Calculated properties

compound  symmetry  system  experimental value  functional  remark  result
Al2GaBNP3  Amm2  -  -  PBE0  doubtful: the step to a band edge, which was taken from another method's bands, may not hold here  theoretical largest energy gap near the Fermi level 0.760 eV; theoretical energy of the lowest unoccupied state relative to the highest occupied state 0.760 eV
SnSi2  Cm  -  -  DFT (PBEsol)  -  theoretical largest energy gap near the Fermi level 0.252 eV; theoretical energy of the lowest unoccupied state relative to the highest occupied state 0.252 eV
BiTeCl  P6_3mc  neutral missing Cl atom, under +1.6% of biaxial strain in the (0001) plane (on the ordered crystal's own axes), 24-atom cell  BiTeCl (P63mc): band gap 0.77 eV (an absorption edge that doping may raise slightly, at 5 K, by infrared transmission, on thin flakes)  PBEsol+D3  doubtful  theoretical largest energy gap near the Fermi level 0.731 eV
WMoSTe3  P3m1  Te-site Sb (site 1 of 3), 8.33% Sb  -  hybrid DFT (HSE06)  -  theoretical largest energy gap near the Fermi level 0.695 eV; theoretical energy of the lowest unoccupied state relative to the highest occupied state 0.000 eV